DFT results

magnesium cadmium selenide (Mg$_{3}$CdSe$_{4}$) in No. 215 by r2SCAN => magnetic moment 0.0 Bohr magnetons per atom
mercury beryllium selenide (HgBeSe$_{2}$) in No. 122 by Slack's formula on r²SCAN's elastic constants => lattice thermal conductivity estimated with the Slack equation at room temperature 3.1 W m⁻¹ K⁻¹
As4 Be1 Ge2 Mg1 in No. 82 by AMSET without the carriers' screening of phonons (r²SCAN's bands fitted to HSE06's, with spin-orbit coupling) => POP share of the total hole scattering rate at 900 K (pure crystal) 84 %, AMSET p-type PF_best/PF_worst at 900 K and the optimal doping for the best axis 1.0, peak thermoelectric power factor (PF) for holes along the most favorable axis calculated with AMSET at 900 K 49.0 μW/(cm K²), σ (p = 10¹⁹ cm⁻³, 900 K, AMSET) 75 S/cm, hole drift mobility μ computed using AMSET at a carrier density of 10¹⁹ cm⁻³ and 900 K 47 cm² V⁻¹ s⁻¹
perovskite CdSnO$_{3}$ by HSE06 => calculated bandgap 2.6 eV [measured: band gap = 3.0 eV (powder)]
Zr$_{6}$ZnBi$_{2}$ intermetallic in No. 189 by r2SCAN => r2SCAN product λ⟨ω²⟩ of EPC constant and mean square phonon frequency 63 meV², ω$_{log}$ 14.6 meV
Cu2 Se3 Si1 in No. 9 by Boltzmann equation in r²SCAN => κ$_{ph}$ anisotropy ratio (max/min, 300 K, r2SCAN-BTE) 1.17, worst-direction phonon thermal conductivity k$_{ph}$ at room temperature (Boltzmann transport, r2SCAN) 3.32 W m⁻¹ K⁻¹, average relative linewidth ⟨Γ/ω⟩ at room temperature from the r2SCAN phonon Boltzmann equation 3.70 %, mean κ$_{lat}$ at room temperature obtained by solving the phonon Boltzmann equation with r2SCAN force constants 3.60 W m⁻¹ K⁻¹
rubidium sodium tantalum oxide (RbNaTa$_{2}$O$_{6}$) in No. 38 by r²SCAN+rVV10 => pressure coefficient of the mean refractive index 5.26 10⁻³ per GPa, maximum M$_{2}$ (longitudinal acoustic mode) 22.00 10⁻¹⁵ s³/kg, largest Brillouin scattering figure of merit n⁷p²/ρv 1116.3 10⁻⁹ m² s/kg
titanium telluride (Ti$_{5}$Te$_{4}$) in No. 87, ISPIN = 1 by r²SCAN+rVV10 => formation energy from the elements -0.8 eV atom⁻¹
strontium lanthanum niobium oxide (Sr$_{2}$LaNbO$_{6}$) in No. 14, (11$\bar{2}$) face by r2SCAN => surface energy 0.9 J/m^2
Zn3Cr3O8 in R-3m by r2SCAN => formation energy from the elements -2.1 eV atom⁻¹
Mg2HgSe3 in Cc by r²SCANh => calculated bandgap 2.3 eV
Br6 Sb1 Tl3 in No. 14 by r²SCAN with independent particles and HSE06's gap => polarization anisotropy of the absorption onset 0.31 eV, independent-particle electronic dielectric constant 5.23, theoretical maximum solar cell efficiency for a film 500 nm thick 12.9 %, α(589 nm) 0.00 per μm
Co2Pd in Pnma by r2SCAN => bulk modulus K 194 GPa
scandium aluminum oxide (ScAlO$_{3}$) in No. 185 by r2SCAN => κ$_{lat}$ along the a axis at room temperature from the phonon Boltzmann equation in r2SCAN 17.29 W m⁻¹ K⁻¹, κ$_{lat}$,b (300 K, BTE, r2SCAN) 17.29 W m⁻¹ K⁻¹, lattice contribution to the c-axis thermal conductivity at room temperature from Boltzmann transport theory at the r2SCAN level 18.08 W m⁻¹ K⁻¹, κ-weighted median phonon MFP (r2SCAN, BTE, 300 K) 65.2 nm, isotope-pure κ$_{ph}$ at room temperature, averaged over directions (BTE, r2SCAN) 17.75 W m⁻¹ K⁻¹, r2SCAN BTE 4ph share of heat-carrying phonon scattering at room temperature 3.4 %
Ag2SnTe2Se in Cc by r2SCAN => density 5.89 g cm⁻³, energy above the lowest-energy combination of other phases 20 meV per atom, cohesive energy 2.86 eV atom⁻¹
B2 Co5 Si1 in No. 140 by PBEsol => volume 9 Å³/atom